AtCa<sub>3</sub>I<sub>5</sub> [R3, rhombohedral] was studied in rVV10, where its hole effective mass (harmonic mean over directions) equals 0.593 m₀, its G<sub>Hill</sub> equals 8.28 GPa, its polycrystalline Young's modulus (Hill) equals 21.22 GPa, its maximum phonon frequency at Γ (simulation cell) equals 199.9 cm-1, its formation energy referenced to the P-3m1 phases of CaAt<sub>2</sub> and CaI<sub>2</sub> equals 0.828 meV atom⁻¹ and its ν<sub>H</sub> equals 0.281. Within DFT-LDA, the barium lutetium silver oxide Ba<sub>2</sub>LuAgO<sub>4</sub> [P4/mmm, tetragonal] is found to have a theoretical band gap of 1.61 eV. the magnesium zinc oxide MgZn<sub>2</sub>O<sub>3</sub> [Cc, monoclinic] was studied in DFT (PBEsol), where its V/N equals 11.8 Å^3/atom. P4SeTe5 [C2/m] was studied in DFT-LDA (remark: doubtful), where its DOS near E<sub>F</sub> (about ±0.2 eV) equals 0.397 states/eV per atom. Within DFT-LDA, the aluminum gallium oxide AlGaO<sub>2</sub> [Imm2, orthorhombic] is found to have a V/N of 12.8 Å^3/atom. Within PET-OMat-S (machine-learned potential), the barium strontium calcium antimonide BaSrCa<sub>2</sub>Sb<sub>2</sub> [I4mm, tetragonal] is found to have a V/N of 36.7 Å^3/atom. Within r2SCAN meta-GGA, chalcopyrite CuGaSe2 [I-42d] (-0.5% biaxial strain in the (100) plane) is found to have a lowest zone-centre optic mode frequency (negative when imaginary) of 64.80 cm-1. the calcium magnesium sulfide Ca<sub>2</sub>MgS<sub>3</sub> [Cc, monoclinic] (at the lattice parameters of Ca<sub>2</sub>MgSe<sub>3</sub>) was studied in HSEsol, where its theoretical lowest direct band-gap energy E<sub>dir</sub> equals 3.882 eV. Within DFT-LDA, Ag<sub>2</sub>CaCl<sub>6</sub>Ge [R3, rhombohedral] is found to have a ΔE<sub>f</sub> of -1.25 eV atom⁻¹. Measurements on unstrained CrSi2 (P6222) find a thermal conductivity of 10.6 W/(m K) (293 K), a thermal conductivity of 10.5 W/(m K) (single crystal, in the basal plane, 300 K, less the electrons' part) and a thermal conductivity of 14.5 W/(m K) (single crystal, along c, 300 K, less the electrons' part). C40 CrSi<sub>2</sub> [P6<sub>2</sub>22, hexagonal] (-2.4% [0001] uniaxial strain) was studied in DFT (PBEsol), where its lowest zone-centre optic mode frequency (negative when imaginary) equals 204.8 cm-1, its lattice thermal conductivity at 300 K, averaged over x, y and z equals 25.76 W/(m·K), its κ<sub>lat</sub> ⊥ c at 300 K equals 20.89 W/(m·K), its κ<sub>ph</sub> ∥ c at 300 K equals 35.48 W/(m·K) and its directionally averaged lattice thermal conductivity at 300 K without isotope scattering equals 27.07 W/(m·K). ZnPtPd2 [P4/mmm] was studied in DFT (PBEsol), where its compression modulus equals 204 GPa. SrCuSn intermetallic [P6<sub>3</sub>/mmc, hexagonal] was studied in M06-SX, where its theoretical band gap equals 0.00 eV. Within DFT (PBEsol), the lanthanum indium copper oxide LaInCu<sub>2</sub>O<sub>4</sub> [P2/m, monoclinic] is found to have a V/N of 15.7 Å^3/atom. Within SCAN, TiMnRhSi [F-43m] is found to have a ΔE<sub>f</sub> of -0.83 eV atom⁻¹. Within r2SCAN+rVV10, CoNi<sub>8</sub> intermetallic [I4/mmm, tetragonal] is found to have a ΔE<sub>f</sub> of -0.01 eV atom⁻¹. C<sub>2</sub>Ge<sub>2</sub>Mn<sub>3</sub>Mo [P3m1, trigonal] was studied in PBEsol+DMFT, where its largest screened d-shell local moment in the paramagnetic phase equals 1.609 μ_B and its largest instantaneous d-shell magnetic moment equals 2.405 μ_B. the lithium indium fluoride LiIn<sub>4</sub>F<sub>5</sub> [I4/m, tetragonal] was studied in r2SCAN meta-GGA, where its hole effective mass (harmonic mean over directions) equals 1.154 m₀. Hg3ZnSTe3 [R3m] was studied in HSE06 hybrid DFT, where its V/N equals 31.2 Å^3/atom. In<sub>2</sub>NOSc<sub>4</sub>Zr<sub>2</sub> [I4/mmm, tetragonal] was studied in r2SCAN meta-GGA, where its ΔE<sub>f</sub> equals -1.35 eV atom⁻¹. Within DFT-LDA, the calcium bismuth fluoride CaBiF<sub>5</sub> [C2/c, monoclinic] (remark: doubtful: it includes the strain energy of another functional's geometry) is found to have a ΔE<sub>f</sub> of -3.23 eV atom⁻¹. Within AM05, the magnesium zinc oxide Mg<sub>4</sub>ZnO<sub>5</sub> [R-3m, rhombohedral] is found to have a V/N of 9.6 Å^3/atom. Within r2SCAN meta-GGA, BaBr<sub>4</sub>I<sub>4</sub>Sr<sub>3</sub> [Pm, monoclinic] is found to have a V/N of 34.9 Å^3/atom. Within r2SCAN meta-GGA, HRbS [Cmcm, orthorhombic] (4.5 GPa) is found to have an ε<sub>s</sub> of 6.7. Within DFT-LDA, NbPtCu intermetallic [P-6m2, hexagonal] is found to have a DOS near E<sub>F</sub> (about ±0.2 eV) of 0.676 states/eV per atom and a ⟨v<sub>F</sub>⟩ of 4.996 10⁵ m/s.